First-principles data

At the LDA level, BaS in F-43m shows an average volume per atom of 40.5 Å^3/atom. In experiments on BaS (Fm-3m), the volume is 32.58 Å³/atom (diffraction).